trigonal InSiS3 in P-31m, under biaxial strain of +0.5% in the (0001) plane by vdW-DF3-opt2 => V/N 22 Å³ per atom
monoclinic Ti6AlIn2N3 in C2/m by DFT (PBEsol) => V/N 14 Å³ per atom
tetragonal AlSb in P4_2/mnm, uniaxially strained by -1% along [110] by DFT (PBEsol) => V/N 31 Å³ per atom; vs observed: unstrained AlSb (F-43m): volume = 28.86 Å³/atom (diffraction)
NbAlN2 in I41/amd by r2SCAN+rVV10 => V/N 10 Å³ per atom
L12 VRh3, uniaxially strained by -1.5% along [111] by OFR2 => V/N 13 Å³ per atom; vs observed: unstrained VRh3 (Pm-3m): volume = 13.66 Å³/atom (diffraction)
hexagonal V4InC2As in P-6m2 by r2SCAN-L => V/N 13 Å³ per atom
Mg4Cu3In in P4/mmm by PET-OMAD-S (machine-learned potential) (remark: doubtful: it relaxed to a cell whose proportions differ from the given one's by over 8%) => V/N 17 Å³ per atom
monoclinic Sr4ZnCdBi4 in Cm by SevenNet-l3i5+D3(BJ) (machine-learned potential) (remark: doubtful: it relaxed to a cell whose proportions differ from the given one's by over 8%) => V/N 33 Å³ per atom
Cs2H4AsP in Imm2 by DFT (PBEsol) => V/N 21 Å³ per atom
hexagonal MoN in P6_3/mmc, at a pressure of 3 GPa by PET-OMat-S (machine-learned potential) => V/N 10 Å³ per atom; vs observed: MoN (P63mc) at ambient pressure: volume = 10.01 Å³/atom (diffraction)
ZrGe2 in Fddd by SCAN => V/N 18 Å³ per atom; vs observed: ZrGe2 (Cmcm): volume = 17.78 Å³/atom (diffraction)
tetragonal BeMgCd2Te4 in P-42m by DFT (PBEsol) => V/N 31 Å³ per atom
hexagonal Mg3AgAl3Ge2 in P-62m by r2SCAN meta-GGA => V/N 18 Å³ per atom
monoclinic Ta2CSeTe in Cm by rVV10 => V/N 19 Å³ per atom
V2Al3 in C2/m by HSE06 hybrid DFT => V/N 14 Å³ per atom
cubic HfZrMn4 in F-43m by AM05 => V/N 14 Å³ per atom
cubic LiMgHgAs in F-43m by DFT (PBEsol) => V/N 19 Å³ per atom
Ti2Li in I4/mmm by HISS => V/N 19 Å³ per atom
Cu4As in I4/m by SOGGA11 => V/N 14 Å³ per atom
trigonal RbMoTeO6 in P312 by r2SCAN meta-GGA => V/N 17 Å³ per atom
Co4Al3Ge in P4/mmm, -3% biaxial strain in the (001) plane by BEEF-vdW => V/N 12 Å³ per atom
cubic Li7Zn in Fm-3m by MS2 => V/N 18 Å³ per atom
rhombohedral TlSnCl3 in R-3 by r2SCAN+rVV10 => V/N 31 Å³ per atom
monoclinic InGaAl2N3As in Pm by DFT-LDA => V/N 14 Å³ per atom
rhombohedral Cd4HgS3Te2 in R3m by PET-OMat-S (machine-learned potential) => V/N 30 Å³ per atom
monoclinic Ba2La2Ag2SeS5 in Cm by DFT (PBEsol) => V/N 26 Å³ per atom
InGa2AlP4 in P-4m2, -0.5% biaxial strain in the (001) plane by GFN1-xTB (tight binding) => V/N 23 Å³ per atom
monoclinic CsInS2 in C2/c by DFT (PBEsol) => V/N 34 Å³ per atom
cubic antiperovskite Ca3AuN, uniaxially strained by -1.2% along [001] by optB88-vdW => V/N 22 Å³ per atom; vs observed: unstrained Ca3AuN (Pm-3m): volume = 22.42 Å³/atom (diffraction)
triclinic Lu3CuO6 in P-1, uniaxially strained by +3% along [100] by r2SCAN+D4 => V/N 12 Å³ per atom
orthorhombic FeRu3Ga12 in Amm2, under biaxial strain of +3.6% in the (001) plane by r2SCAN meta-GGA => V/N 18 Å³ per atom
orthorhombic Ge4SnTe5 in Immm by r2SCAN meta-GGA => V/N 28 Å³ per atom